* AgAuBa4O6 (space group Cmcm), electrons in the conduction band: r²SCAN+SOC Seebeck coefficient at 900 K and a carrier concentration of 1e+18 cm⁻³ -748 uV/K, Seebeck coefficient at 900 K and a carrier concentration of 1e+19 cm⁻³ -550 uV/K, Seebeck coefficient at 900 K and a carrier concentration of 1e+20 cm⁻³ -352 uV/K, Seebeck coefficient at 900 K and a carrier concentration of 1e+21 cm⁻³ -152 uV/K
* ruarsite (RuAsS) (space group P21/c), electrons: HSE06+SOC (PF/τ)_max (300 K) 7.7 ×10¹⁰ W/(m K² s), (PF/τ)_max (600 K) 27 ×10¹⁰ W/(m K² s), (PF/τ)_max (900 K) 45 ×10¹⁰ W/(m K² s)
* GeN2Sr2 (space group P42/mbc): r²SCAN Sr root mean square displacement (1D RMSD) at 0 K 0.040 angstrom, Ge root mean square displacement (1D RMSD) at 0 K 0.041 angstrom, N root mean square displacement (1D RMSD) at 0 K 0.061 angstrom
* B2 ScCd (space group Pm-3m): r²SCAN Raman efficiency dS/dΩ of the most intense line 0 ×10⁻⁹ per cm per sr, differential Raman cross section per unit volume summed over all lines 0 ×10⁻⁹ per cm per sr
* Ag2GeO3 (space group Cmc21), electrons: HSE06+SOC Seebeck coefficient at 900 K and a carrier concentration of 1e+18 cm⁻³ -507 uV/K, Seebeck coefficient at 900 K and a carrier concentration of 1e+19 cm⁻³ -313 uV/K, Seebeck coefficient at 900 K and a carrier concentration of 1e+20 cm⁻³ -137 uV/K
* Br3RbTi (space group P-1): HSE06 ε_∞ 3.26, index of refraction 1.81, birefringence Δn 0.140, normal-incidence reflectance below the band gap 0.082, electronic polarizability 15.8 Å³ per formula unit
* AlCsF4 (space group P-62m), at 300 kelvin: r²SCAN wavenumber below which modes carry 50% of the heat in a polycrystal with 100 nm grains 177 cm-1, wavenumber below which modes carry 90% of the heat in a polycrystal with 100 nm grains 416 cm-1
* CuHgInTe3 (space group Cm), holes: r²SCAN+SOC (remark: The undoped crystal's own electrons and holes change the coefficient by 10 μV/K or more up to 10¹⁹ per cm³ at 300 K, up to 10¹⁹ at 600 K and up to 10²⁰ at 900 K, and the second set's often at heavier doping and lower temperature too. Those values, of which some even have their sign reversed, hang on the gap, and on giving electrons and holes the same relaxation time. r2SCAN usually makes a gap too narrow. HSE06 gives these bands a gap of 0.34 eV) Seebeck coefficient at 600 K and a carrier concentration of 1e+18 cm⁻³ -49 uV/K, Seebeck coefficient at 600 K and a carrier concentration of 1e+19 cm⁻³ 103 uV/K, Seebeck coefficient at 600 K and a carrier concentration of 1e+20 cm⁻³ 163 uV/K, Seebeck coefficient at 600 K and a carrier concentration of 1e+21 cm⁻³ 62 uV/K
* AlAsO3 (space group R-3): HSE06 ε_∞ 3.24, index of refraction 1.80, birefringence Δn 0.115, normal-incidence reflectance below the band gap 0.082, electronic polarizability 6.30 Å³ per formula unit
* In3Se4 (space group R-3m): r²SCAN superconducting critical temperature T_c at μ* = 0.10 2.6 K, superconducting critical temperature T_c at μ* = 0.16 1.4 K
* Dy2OS2 (space group P21/c): r²SCAN average frequency weighted by the Dy partial VDOS 122 cm-1, average frequency weighted by the O partial VDOS 422 cm-1, average frequency weighted by the S partial VDOS 236 cm-1
* MgP4 (space group P21/c), electrons in the conduction band: r²SCAN+SOC (remark: The undoped crystal's own electrons and holes change the coefficient by 10 μV/K or more up to 10¹⁸ per cm³ at 900 K, and the second set's often at heavier doping and lower temperature too. Those values hang on the gap, and on giving electrons and holes the same relaxation time. r2SCAN usually makes a gap too narrow. HSE06 gives these bands a gap of 1.20 eV) Seebeck coefficient at 900 K and a carrier concentration of 1e+18 cm⁻³ -285 uV/K, Seebeck coefficient at 900 K and a carrier concentration of 1e+19 cm⁻³ -415 uV/K, Seebeck coefficient at 900 K and a carrier concentration of 1e+20 cm⁻³ -232 uV/K, Seebeck coefficient at 900 K and a carrier concentration of 1e+21 cm⁻³ -69 uV/K
* AgCu2S4Ta (space group P-42m): r²SCAN longitudinal e_max 0.07 C/m2, largest longitudinal piezoelectric charge coefficient 2.4 pC/N, max. shear d coefficient 4.7 pC/N, magnitude of the piezoelectric charge constant under hydrostatic pressure 0.0 pC/N, longitudinal g_max 46.9 mV m/N, maximum k_t² 0.2 %
* AgFeO7P2 (space group P21/c): r²SCAN+U volume 12.0 Å³ per atom; vs measured: volume 11.80 Å³/atom (293 K, diffraction)
* ClO3SeSm (space group Pnma): r²SCAN average frequency weighted by the Sm partial VDOS 134 cm-1, average frequency weighted by the Se partial VDOS 256 cm-1, average frequency weighted by the Cl partial VDOS 137 cm-1, average frequency weighted by the O partial VDOS 420 cm-1
* Ir4Si5 (space group P21/m): r²SCAN average frequency weighted by the Ir partial VDOS 137 cm-1, average frequency weighted by the Si partial VDOS 345 cm-1
* CaMg2P2 (space group P-3m1), at 600 K: r²SCAN wavenumber below which modes carry 50% of the heat in a polycrystal with 100 nm grains 112 cm-1, wavenumber below which modes carry 90% of the heat in a polycrystal with 100 nm grains 212 cm-1
* CaGeMg (space group P-62m), electrons in the conduction band: HSE06+SOC Seebeck coefficient at 300 K and a carrier concentration of 1e+18 cm⁻³ -230 uV/K, Seebeck coefficient at 300 K and a carrier concentration of 1e+19 cm⁻³ -103 uV/K, Seebeck coefficient at 300 K and a carrier concentration of 1e+20 cm⁻³ -62 uV/K
* ordered GeTe0.5Se0.5 (space group R3m): r²SCAN+rVV10 and r²SCAN 11 component of the elastic stiffness tensor in Voigt notation 77.4 GPa, 12 component of the elastic stiffness tensor in Voigt notation 31.0 GPa, 13 component of the elastic stiffness tensor in Voigt notation 17.8 GPa, 33 component of the elastic stiffness tensor in Voigt notation 28.8 GPa, 44 component of the elastic stiffness tensor in Voigt notation 11.6 GPa, 14 component of the elastic stiffness tensor in Voigt notation -3.4 GPa
* F2Ge2Ho3LiO8 (space group C2/c): r²SCAN (remark: without LO-TO splitting) highest-frequency Γ mode without LO–TO splitting 796 cm-1
* ClN3Pb (space group P21/m): r²SCAN rms vibrational amplitude of Pb in the a direction at 298 K 0.159 angstrom, rms displacement u_rms of Pb along [010] at T = 298 K 0.155 angstrom, r.m.s. amplitude of thermal vibration of Pb along the c-axis at T = 298 K 0.149 angstrom, rms vibrational amplitude of N in the a direction at 298 K 0.135 angstrom, rms displacement u_rms of N along [010] at T = 298 K 0.136 angstrom, r.m.s. amplitude of thermal vibration of N along the c-axis at T = 298 K 0.140 angstrom
* Ba2SrCaSe4 (space group P2/m): r²SCAN+rVV10 rms vibrational amplitude of Ba in the a direction at 298 K 0.099 angstrom, rms displacement u_rms of Ba along [010] at T = 298 K 0.097 angstrom, r.m.s. amplitude of thermal vibration of Ba along the c-axis at T = 298 K 0.101 angstrom, rms vibrational amplitude of Sr in the a direction at 298 K 0.100 angstrom, rms displacement u_rms of Sr along [010] at T = 298 K 0.096 angstrom, r.m.s. amplitude of thermal vibration of Sr along the c-axis at T = 298 K 0.096 angstrom
* C2RhU2 (space group I4/mmm): r²SCAN μ_0M 0.41 T, P(E_F) 73 %
* LuO9Ta3 (space group P21/m): r²SCAN calculated bandgap energy 3.94 eV